Simulation summary

* Zr3Al3C5 (space group P6_3/mmc): DFT (PBEsol) volume 12.0 Å³ per atom
* MgZnHf2O6 (space group Pmc2_1): SevenNet-l3i5+D3(BJ) (machine-learned potential) (remark: without LO-TO splitting) highest zone-center phonon frequency 750 cm⁻¹
* TaWS3Se (space group P3m1): PBE+D3(BJ) formation energy -0.95 eV per atom
* rock-salt LaSb (space group Fm-3m), +1.5% biaxial strain in the (001) plane: revPBE+D3(BJ)-ATM volume 34.5 Å³ per atom [experiment: unstrained LaSb (Fm-3m): volume 34.35 Å³/atom (diffraction)]